Computed values

ilmenite nickel titanate
functional: HSE03
remark: not the ground state
calculated energy gap: 3.66 eV

monoclinic SiC (silicon carbide) [Cm, #8]
functional: LDA
density of states N(E) averaged over approximately EF ± 0.2 eV: 0.214 states/eV per atom

trigonal Hf3SnSe8 [P-3m1, #164]
functional: PBE+D3(BJ)
cell parameter a: 7.532 Å
lattice constant c: 6.056 Å
density: 7.176 g cm⁻³
average nearest-neighbor distance: 2.680 Å
mean interlayer distance: 6.056 Å

cubic LaFe4Sb12 [Im-3, #204], B_i^{0} center, periodic cell with 34 atoms
functional: PBE
density of states N(E) averaged over approximately EF ± 0.4 eV: 0.259 states/eV per atom
electron spin polarization in an energy window around EF: 9.00 %

CuSnO2 [P4mm]
functional: LDA
formation energy per atom: -0.92 eV atom⁻¹

(001) monoclinic Ir2Al9 surface [P2_1/c, #14], 8.7 Å thick film
functional: r2SCAN
calculated energy gap: 0.00 eV

(110) CaF2-type cobalt disilicide surface, 5.6 Å thick film
functional: LDA
WF: 5.08 eV
experiment: CoSi2 (Fm-3m): work function = 4.77 eV (photoemission in ultrahigh vacuum)

monoclinic Ca3MnO4 [C2/m, #12]
functional: rigid-ion Morse (force field)
mean atomic volume: 13.0 Å3/atom

hexagonal WS2 (tungsten disulfide) [P6_3/mmc, #194], 2D form, number of layers: 5
functional: HSE03
calculated energy gap: 1.39 eV
experiment: WS2 (single layer 1H, P63/mmc): band gap = 2.4 eV (monolayer, film)

W2FeB2 [Immm], (100) surface, 11.1 Å film
functional: PBE
remark: doubtful
average nearest-neighbor distance: 2.070 Å
height difference between the highest and lowest nuclei in the film: 9.536 Å
minimum distance between any two atoms: 1.750 Å

orthorhombic TiTaMo2Si8 [C222, #21], Ga_Si center (next to 3 Mo, 5 Si, 1 Ta and 1 Ti), 12.5% Ga substitution
functional: r2SCAN
density of states N(E) averaged over approximately EF ± 0.4 eV: 0.339 states/eV per atom

triclinic Ca2Be4As3P [P1, #1], Si_As center (site 2 of 3), 1 out of 15
functional: MS2
remark: doubtful: it includes the strain energy of another functional's geometry
substitution energy: 2.18 eV

Ga6Te3Se2S, 2D form
functional: HSE06@PBE
remark: doubtful
ionization energy: 5.74 eV

(010) orthorhombic Fe5CoNi2 surface [Cmm2, #35], 9.6 Å thick film
functional: r2SCAN
WF: 4.90 eV

Tl4V2O7 [P-3m1], (10-10) surface, 5.3 Å film
functional: PBE
ionization energy: 5.79 eV

Sn3Ge3Si4 [Cm]
functional: PBEsol
cell parameter a: 7.156 Å
unit-cell edge length b: 4.132 Å
lattice constant c: 17.04 Å

(100) orthorhombic GaAlO3 surface [Pmn2_1, #31], 7.7 Å thick film
functional: HSEsol
remark: doubtful: the cells may differ in a second way, such as a distortion that only some of them made, so their differences needn't come from the stated change
ionization energy: 7.95 eV

cubic Sc3AlN4 [Pm-3m, #221], Va_N^{0} center (next to 2 Al and 4 Sc), periodic cell with 32 atoms
functional: vdW-DF-cx
calculated gap between the highest occupied and lowest unoccupied levels: 0.000 eV

(110) beta-gallium nitride surface, 6.4 Å thick film
functional: HSE06@PBE
EA: 4.02 eV
experiment: GaN (P63mc): electron affinity = 4.11 eV (n-type)

monoclinic Ga2AlN3 [Cm, #8], C_N center (site 4 of 6), 16.7% C substitution
functional: PBE
calculated largest eigenvalue gap in the neighborhood of the Fermi level: 1.384 eV
calculated gap between the highest occupied and lowest unoccupied levels: 0.000 eV
experiment: Ga2AlN3 (alloy, P63mc): band gap = 4.09 eV (film, photoluminescence peak)

rhombohedral Mg4InSb [R-3m, #166]
functional: PBEsol
formation energy per atom: -0.17 eV atom⁻¹

TaSnSe4 [P2/m], sheet, 2 layers
functional: LDA
WF: 5.59 eV

trigonal CdHgS2 [P3m1, #156]
functional: PBE
cell parameter a: 4.224 Å
lattice constant c: 6.876 Å

monoclinic ScGa2Al3N6 [C2/m, #12]
functional: PBE
mean atomic volume: 9.4 Å3/atom

hexagonal TaSe2 (tantalum diselenide) [P6_3/mmc, #194], 2D form, number of layers: 2
functional: PBE+D3(BJ)
density of states N(E) averaged over approximately EF ± 0.2 eV: 0.804 states/eV per atom

hexagonal diamond silicon
functional: LDA
calculated energy gap: 0.31 eV
experiment: band gap = 1.2 eV (4-layer polytype, optical transmission)

(010) orthorhombic TiRuO4 surface [Cmmm, #65], 9.9 Å thick film
functional: MACE-MPA-0 (machine-learned potential)
surface energy γ: 0.44 J/m2

TaAl3 (tantalum trialuminide), (100)-cut slab, ca. 8 Å thick
functional: PBE
density of states N(E) averaged over approximately EF ± 0.2 eV: 0.524 states/eV per atom

tetragonal ZrPbO4 [I4_1/amd, #141]
functional: HSE06@PBE
calculated energy gap: 2.31 eV

triclinic HfCl4 (hafnium tetrachloride) [P-1, #2], Se_Cl center (2-fold site), 1 out of 24
functional: HSE06@PBE
calculated largest eigenvalue gap in the neighborhood of the Fermi level: 2.482 eV
calculated gap between the highest occupied and lowest unoccupied levels: 1.940 eV
total spin magnetic moment of the cell: 1 μB
largest single-site spin moment (m_max): 0.352 μB

Ge2Sb4SeTe7 [Cm], sheet, 1 layer
functional: r2SCAN+rVV10
cleavage energy: 0.32 J/m2

monoclinic Ga2BP3 [Pm, #6], In_Ga center (site 4 of 4), 1 out of 8
functional: r2SCAN
calculated largest eigenvalue gap in the neighborhood of the Fermi level: 0.887 eV
calculated gap between the highest occupied and lowest unoccupied levels: 0.887 eV